Computed values

[LDA] Sb2O3 (Fd-3m): CBM effective mass = 0.77 m₀
[B3LYP] ordered W0.5Mo0.5S2 (P-6m2, No. 187), pressure: 4.5 GPa: calculated band gap = 1.67 eV [measured: W0.5Mo0.5S2 (alloy, P63/mmc) at ambient pressure: band gap 1.4 eV (photoluminescence at ambient conditions)]
[HSE06@PBE] Na2LiAlH6 (Fm-3m): calculated band gap = 3.74 eV
[PBEsol] w-BN (P63mc): lowest zone-centre optic mode frequency (negative when imaginary) = 468.1 1/cm
[PBE] Sc2CaS4 (Fd-3m, No. 227): enthalpy of formation = -1.92 eV atom⁻¹
[HSE06] cubic perovskite CsPbBr3: calculated band gap = 2.33 eV
[optB88-vdW] Nb6AlAs (Pm-3, No. 200) (remark: doubtful: it includes the strain energy of another functional's geometry): enthalpy of formation = -0.22 eV atom⁻¹
[PBE] LaAlGe (I41md), -0.75% uniaxial strain along [110]: cell length a = 4.357 angstrom, c-axis lattice parameter = 14.92 angstrom, density ρ = 5.592 g/cm3, mean NN distance = 2.757 angstrom, smallest first-neighbour distance of aluminum = 2.485 angstrom, maximum first-shell Al–neighbour separation r_max = 2.510 angstrom [measured: unstrained LaAlGe (LaPtSi-type tetragonal, I41md): a = 4.334, c = 14.81 Å (single crystal, 250 K, single-crystal x-ray diffraction)]
[LDA] RbVCrO6 (Imma, No. 74): CBM effective mass = 0.50 m₀
[PET-OMat-S (machine-learned potential)] Hf6AlSiC4 (P-6m2, No. 187): lowest zone-centre optic mode frequency (negative when imaginary) = 42.93 1/cm
[GFN1-xTB (tight binding)] InGa3P3Sb (Pmm2), -2.4% uniaxial strain along [100]: volume per atom = 24.0 A^3/atom
[PBE] CaSi6N8 (Imm2, No. 44) (remark: doubtful: it includes the strain energy of another functional's geometry): enthalpy of formation = -1.00 eV atom⁻¹
[PBE+D3(BJ)] Sb2SSeI2 (Pmn21, No. 31), -3% (001) biaxial strain: cell length a = 3.960 angstrom, cell length b = 8.291 angstrom, c-axis lattice parameter = 10.59 angstrom, density ρ = 5.811 g/cm3, mean NN distance = 2.775 angstrom, smallest first-neighbour distance of iodine = 3.130 angstrom
[mBJ] La2ScAlO6 (P4/mmm, No. 123), pressure: 2 GPa (remark: doubtful): harmonic mean of the directional hole effective masses = 0.857 m₀
[PBE] InGaSTe (Pm, No. 6), +2.4% (001) biaxial strain (remark: doubtful): harmonic mean of the directional hole effective masses = 1.029 m₀
[MACE-MPA-0+D3(BJ) (machine-learned potential)] Sc3AlO6 (Cm, No. 8) (remark: without LO-TO splitting): highest optical phonon frequency at Γ = 712 1/cm